Simulation summary

Crystal  Symmetry  System  Functional  Remark  Result  experiment
TiMo₃  Fm3̄m, No. 225  -  PET-OMat-S (machine-learned potential)  -  Hill-averaged shear modulus G_H 57.10 GPa; VRH Young's modulus 157.3 GPa; elastic stiffness constant C11 324.4 GPa; elastic stiffness constant C12 158.9 GPa; elastic stiffness constant C44 44.37 GPa; Poisson's ratio (Hill) 0.378  -
MgAl₂HfO₆  R3, No. 146  -  BLYP  -  computed minimum direct energy gap 5.481 eV  -
tetragonal TiRh  -  +1.5% uniaxial strain along [001]  HSE12s  -  computed band gap 0.00 eV  unstrained TiRh (phase not stated): band gap = 0 eV (a metal, no gap)
AuInSn  P4mm, No. 99  at 4 GPa  r2SCAN  doubtful: the k-mesh, or the interpolation on it, may be too coarse  D(E) averaged from about 0.2 eV below to about 0.2 eV above E_F 0.448 states/eV per atom  -
DyY9FeIn3  P63/mmc  -  PBE  -  volume 28.4 Å^3/atom  -
Mn₂Hf₃Si₄  C2/m, No. 12  -  PET-OMat-S (machine-learned potential)  -  B_0 163 GPa  -
CaCdPH  P6₃mc, No. 186  -  SevenNet-l3i5 (machine-learned potential)  -  formation energy from the elements -0.54 eV per atom  -
Sn₂Cd₆S₇Se  P3m1, No. 156  -  r2SCAN  -  R at 589 nm 23.41 %; refractive index at a wavelength of 589 nm 2.750; Im(ñ) at 589 nm 0.547; refractive index at a wavelength of 193 nm 1.856; Im(ñ) at 193 nm 1.510  -
Ga2STe2  Imm2  -0.75% biaxial strain in the (100) plane  LDA  -  effective mass of electrons 0.14 m₀  -
scheelite-type LuVO4  I41/a  +1.5% shear strain between [001] and [100]  PBEsol  -  computed band gap 2.50 eV  unstrained LuVO4 (I41/amd): band gap = 3.76 eV (optical absorption)
MgCuPI  Pmm2, No. 25  -  LDA  -  volume 24.8 Å^3/atom  -
LiAcFeH₆  P3m1, No. 156  -  r2SCAN  -  effective mass of electrons 0.97 m₀  -
BeTe  F4̄3m, No. 216  -  mBJ  -  effective mass of electrons 0.40 m₀  -
Pb₂SiC  R3m, No. 160  at 1 GPa  r2SCAN  -  unit-cell edge length a 3.373 Å; unit-cell edge length c 52.15 Å; volumetric mass density 8.814 g/cm^3; mean nearest-neighbor separation 2.371 Å; shortest Si–neighbor distance in the first coordination shell 1.771 Å; longest center-to-vertex distance in the Si coordination polyhedron 2.003 Å  -
TiMoCo5Pt  Pmm2  -  r2SCAN  -  volumetric mass density 11.11 g/cm^3; mean nearest-neighbor separation 2.501 Å; unit-cell edge length a 3.579 Å; b lattice parameter 3.637 Å; unit-cell edge length c 7.277 Å; average nearest-neighbor distance at the 12-coordinate Mo site 2.548 Å  -
LaMn₂GeSi  I4mm, No. 107  +1.5% biaxial strain in the (001) plane, other dimensions held  MS-PBEl  -  total magnetic moment per atom 1.41 μ_B/atom  -
Pb₃Mg₃S₂Se₄  P3̄m1, No. 164  -  revTPSS  -  computed minimum direct energy gap 0.887 eV  -
ZnAlSbSe  R3m, No. 160  -  PBEsol  -  formation energy from the elements -0.36 eV per atom  -
Sc₄IrCu₃  P4/mmm, No. 123  -  vdW-DF-cx  -  D(E) averaged from about 0.2 eV below to about 0.2 eV above E_F 0.719 states/eV per atom  -
UCu₄Al₈  I4/mmm, No. 139  -  HSE06  -  total magnetic moment per atom 0.20 μ_B/atom  -
Tl₂PdF₃Br  Amm2, No. 38  -  B3PW91  -  computed minimum direct energy gap 3.222 eV  -
Sr₄PbO₅  I4/mmm, No. 139  -  HSE06  -  computed minimum direct energy gap 1.588 eV  -
Cs4KCuO2S  P4/mmm  -  evGW0@r²SCAN  -  computed minimum direct energy gap 2.323 eV  -
AuRhGeS₄  Imma, No. 74  -2.25% biaxial strain in the (100) plane  PBEsol  -  avg. in-plane stress (+ = tension) -3.975 GPa  -
WRu4NiAl2  R-3m  +1.2% biaxial strain in the (10-10) plane  PBEsol+DMFT  -  largest long-lived d-shell local moment in the paramagnetic state 0.243 Bohr magnetons; largest instantaneous d-shell magnetic moment 1.473 Bohr magnetons; m*/m_band 1.363  -
MgHgO2  Pmmn  on the lattice of MgCdO2  r2SCAN  -  mean nearest-neighbor separation 2.106 Å; average nearest-neighbor distance at the 6-coordinate Hg site 2.378 Å  -
In4GaN5  I4/m  +1.6% uniaxial strain along [100]  MACE-MPA-0 (machine-learned potential)  -  volume 12.4 Å^3/atom  -
Tl₈Al  I4/mmm, No. 139  -  LDA  -  formation energy from the elements 0.07 eV per atom  -
MAX-phase Ta₂GaC  -  +2% biaxial strain in the (0001) plane, other dimensions held  r2SCAN  -  mean nearest-neighbor separation 2.360 Å; shortest C–neighbor distance in the first coordination shell 2.199 Å; longest center-to-vertex distance in the C coordination polyhedron 2.199 Å  -
GeZrO₃  P4mm, No. 99  -  LDA  -  computed minimum direct energy gap 2.223 eV  -
Pb₂Sn₂MgTe₅  R3m, No. 160  -  HSE06  -  computed minimum direct energy gap 0.799 eV  -
SiH8  I-4m2  at 1 GPa  GLLB-SC  -  hole eff. mass (directional harmonic avg.) 2.802 m₀  -